Ta3Ti2V2C7 [R-3m]; PET-MAD-S 1.6 (machine-learned potential); shear modulus (Hill average) 160.1 GPa; Young's modulus (Hill average) 391.3 GPa; elastic constant C11 442.2 GPa; elastic constant C12 116.7 GPa; elastic constant C13 154.7 GPa; elastic constant C33 376.2 GPa
ordered Zr0.75Ti0.25Se2 [I-42m]; DFT (PBEsol); volume 23.1 Å³/atom
GaSnTe2 [P4/mmm]; vdW-DF-cx (remark: without LO-TO splitting); highest zone-center phonon 102 cm-1
antiperovskite Yb3SnO; DFT (PBE); density 10.12 g/cm³; mean distance to the nearest neighbour 2.573 Å; lattice constant a 4.751 Å; mean distance from the Yb site to its 2 nearest neighbours 2.376 Å [measured: a = 4.837 Å (diffraction)]
CaCdAsI [Pmm2]; DFT (PBE); volume 39.8 Å³/atom
Nb4CN3 [P-3m1], -0.8% biaxial strain in the (11-20) plane; DFT (PBEsol); volume 10.4 Å³/atom
Ga3NPAs [Imm2]; PET-OMAD-S (machine-learned potential); volume 17.6 Å³/atom
CsNaF2 [P4/mmm]; PBE+D3; lowest optical phonon at the zone centre (negative if imaginary) -140.8 cm⁻¹
Heusler Ni2MnGe, P = 3 GPa; DFT (PBEsol); magnetic moment 0.95 μB/atom
Pt3Cd3Ga2 [Pmm2], under uniaxial strain of +1.6% in the [001] direction, other dimensions fixed; DFT (PBE); density of states within about 0.2 eV of the Fermi level 0.333 states/eV per atom; energy relative to the unstrained cell 1.244 meV/atom; uniaxial stress, positive in tension 1.472 GPa
β-PdZn [P4/mmm], uniaxial strain ∥ [100]: -1%; PW91; lowest optical phonon at the zone centre (negative if imaginary) 149.1 cm⁻¹
KNbS3 [R3m]; DFT (PBE); electron effective mass 0.43 m_e
PtAu [Pm-3m]; DFT (PBEsol); density 20.32 g/cm³; mean distance to the nearest neighbour 2.751 Å; lattice constant a 3.176 Å; shortest distance from Au to another atom 2.751 Å
Cd2ZnTe3 [P63mc]; DFT (PBEsol) (remark: doubtful: it includes the strain energy of another functional's geometry); energy relative to the P3m1 order with 33% unlike pairs 0.059 meV/atom
CdZn4S4Se [R3m], +1.5% biaxial strain in the (0001) plane, other dimensions held; DFT (PBEsol); electron effective mass 0.14 m_e
CoNi3Si8 [Cmmm], uniaxial strain ∥ [010]: +3%; DFT (PBEsol); volume 12.9 Å³/atom
TiSiC2 [P3m1]; r2SCAN meta-GGA; volume 11.7 Å³/atom
ordered SnSe0.25S1.75, freestanding sheet; HSE06@PBE (remark: doubtful); electron affinity 4.86 eV
MgZnSn4O10 [Amm2], under biaxial strain of +1% in the (001) plane; r2SCAN meta-GGA; energy relative to the unstrained cell 2.024 meV/atom; mean in-plane stress, positive in tension 2.689 GPa
MoAl [R-3m]; MACE-MPA-0 (machine-learned potential); elastic constant C11 213.4 GPa; elastic constant C12 214.9 GPa; elastic constant C13 76.98 GPa; elastic constant C33 313.8 GPa; elastic constant C44 37.83 GPa
PbGeTi2O6 [P4/mmm]; PBE+U; electron effective mass 0.28 m_e
HfSiC2 [P3m1]; DFT (PBE) (remark: doubtful: it includes the strain energy of another functional's geometry); formation energy -0.16 eV/atom
elemental tin [Pm-3m]; r2SCAN meta-GGA; density of states within about 0.2 eV of the Fermi level 0.537 states/eV per atom; mean Fermi velocity 13.52 10⁵ m/s
Tl3TaSe4 [I-43m]; DFT (PBE); density 7.044 g/cm³; mean distance to the nearest neighbour 2.745 Å; lattice constant a 8.059 Å; mean distance from the Ta site to its 4 nearest neighbours 2.417 Å